[rev-vdW-DF2] K₂PSbSn₂ (space group P3m1): lowest zone-center optical phonon frequency (negative if imaginary) = 38.01 cm⁻¹
[DFT (PBEsol)] Ni3Tl2S2 (space group R-3m), +3% biaxial strain in the (10-10) plane, other dimensions held: average distance from each atom to its closest neighbor = 2.334 angstrom, shortest Tl nearest-neighbour distance = 2.730 angstrom, longest Tl–neighbour distance in the first coordination sphere = 2.845 angstrom
[rVV10] TaNbSe3Te (space group P3m1): formation energy per atom = -0.64 eV per atom
[PET-OMat-S (machine-learned potential)] Ni₂Si₂Y (space group I4/mmm), ε_[001] = -1%, uniaxial: elastic strain energy = 0.772 meV/atom, axial stress under uniaxial loading (tensile positive) = -1.654 GPa
[DFT (PBE)] Bi₂CaMg₂ (space group P3̄m1): hole conductivity effective mass (directional harmonic mean) = 0.082 m₀ [experiment: hole mass 0.46 m_e (single crystal, density-of-states mass from room-temperature Seebeck and Hall data)]
[DFT (r2SCAN)] As₂NiO₇Rb₂ (space group P2₁2₁2): largest single-site spin moment (m_max) = 1.700 μ_B
[SevenNet-l3i5 (machine-learned potential)] Si₂Tc₂Th (space group I4/mmm), under biaxial strain of +1.6% in the (001) plane, other dimensions fixed: elastic strain energy = 9.292 meV/atom, half-trace of the in-plane stress tensor (compression negative) = 4.985 GPa
[HSEsol] ClScTe, 2D form, -2% uniaxial strain along the shortest lattice vector: computed E_g (direct) = 3.066 eV
[DFT (PBE)] Al₉NbTa₂ (space group Fmmm), ε_[001] = +1.6%, uniaxial: longest Ta–neighbour distance in the first coordination sphere = 2.894 angstrom, average lateral strain = -0.213 %
[SevenNet-0 (machine-learned potential)] AlB₂GaN₄ (space group P3m1): lowest zone-center optical phonon frequency (negative if imaginary) = 122.7 cm⁻¹
[r2SCAN+rVV10] SICl (space group R-3): computed E_g (direct) = 1.710 eV
[revPBE] Al₃AsSb₂ (space group Imm2) (remark: without LO-TO splitting): ω_max(Γ) = 331 cm⁻¹